rev-vdW-DF2 predicts that a (10-10)-oriented Ni2Al3 surface (space group P-3m1, trigonal) (outer planes as cut: AlNi/Al/AlNi/AlNi at depths of 0.0/1.2/2.3/3.5 Å, axes: 4.0 × 4.0 × 4.9 Å) (remark: not checked against measurements) has a workfunction of 4.77 eV.
r²SCAN+rVV10//rev-vdW-DF2 gives a (20-21)-oriented VSi2 surface (space group P6222, hexagonal) (outer planes as cut: VSi2/Si/VSi/VSi2 at depths of 0.0/0.6/0.7/1.3 Å) (remark: not checked against measurements) a workfunction of 4.25 eV. As measured, VSi2 (P6222) has a work function of 3.2 eV (298 K).
rev-vdW-DF2 predicts that a (101)-oriented Pt2Si surface (space group I4/mmm, tetragonal) (outer planes as cut: Pt/Pt/Si/Pt at depths of 0.0/1.7/2.5/3.3 Å, axes: 4.0 × 4.0 × 6.0 Å) (remark: not checked against measurements) has a workfunction of 4.73 eV. As measured, Pt2Si (I4/mmm) has a work function of 5.17 eV (photoemission in ultrahigh vacuum).
optB88-vdW//rev-vdW-DF2 predicts that a (131)-oriented TiSi2 surface (space group Fddd, orthorhombic) (outer planes as cut: TiSi2/TiSi/Si/TiSi2 at depths of 0.0/1.7/1.8/2.3 Å, axes: 4.8 × 8.3 × 8.5 Å) (remark: not checked against measurements; the surface reconstructs far from this termination) has a workfunction of 4.18 eV. In the lab, TiSi2 (Fddd) shows a work function of 3.95 eV.
optB88-vdW//rev-vdW-DF2 gives a (11-20)-oriented TaSi2 surface (space group P6422, hexagonal) (outer planes as cut: TaSi2/Si2/Ta2/Si2 at depths of 0.0/1.1/1.2/1.3 Å) (remark: not checked against measurements) a workfunction of 4.49 eV. Measurements on TaSi2 (P6222) find a work function of 4.71 eV (298 K).
r²SCAN+rVV10 on rescaled PBEsol geometries predicts that the (11 -1 1) surface of Cu (space group Fm-3m) (unreconstructed, vicinal to (100)) (remark: not checked against measurements) has a workfunction of 4.57 eV.
r²SCAN+rVV10 on rescaled PBEsol geometries predicts that the (132) surface of CoSi2 (fluorite structure, unreconstructed, terrace ending in a whole Si-Co-Si layer, vicinal to (111), second lowest-energy edge termination in PBEsol at midway chemical potentials, whose least coordinated atom is Si with 5 neighbours, stoichiometric) (remark: not checked against measurements) has a workfunction of 5.00 eV.
RPBE//rev-vdW-DF2 predicts that a (10-10)-oriented Pd2Si surface (space group P-62m, hexagonal) (outer planes as cut: Si/Pd/Pd/Si at depths of 0.0/0.3/1.5/1.9 Å) (remark: not checked against measurements) has a workfunction of 4.60 eV. In experiments on Pd2Si (P-62m), the work function is 5.1 eV (approximate mid-value of reported values).
RPBE on rescaled PBEsol geometries gives a (30-34)-oriented Ru surface (space group P63/mmc, hexagonal) (unreconstructed, terrace ending in a close pair of planes, vicinal to (10-11), lowest-energy edge termination in PBEsol, whose least coordinated atom is Ru with 7 neighbours) (remark: not checked against measurements) a workfunction of 4.60 eV. In experiments on Ru (hcp, P63/mmc), the work function is 4.8 eV (polycrystal).
PBEsol predicts that a (100)-oriented Rh surface (space group Fm-3m, cubic) (unreconstructed) (remark: not checked against measurements) has a workfunction of 5.22 eV. Experimentally, it has a work function of 5.3 eV (single crystal, (100) face, recommended value from a review of measurements).
optB88-vdW//rev-vdW-DF2 predicts that a (011)-oriented TiSi surface (space group Pnma, orthorhombic) (outer planes as cut: Si2/Ti2/Ti2/Si2 at depths of 0.0/0.8/1.5/2.3 Å, axes: 6.5 × 3.6 × 5.0 Å) (remark: not checked against measurements) has a workfunction of 4.72 eV.
r²SCAN+rVV10//rev-vdW-DF2 gives a (211)-oriented RhAl surface (space group Pm-3m, cubic) (remark: not checked against measurements) a workfunction of 4.52 eV.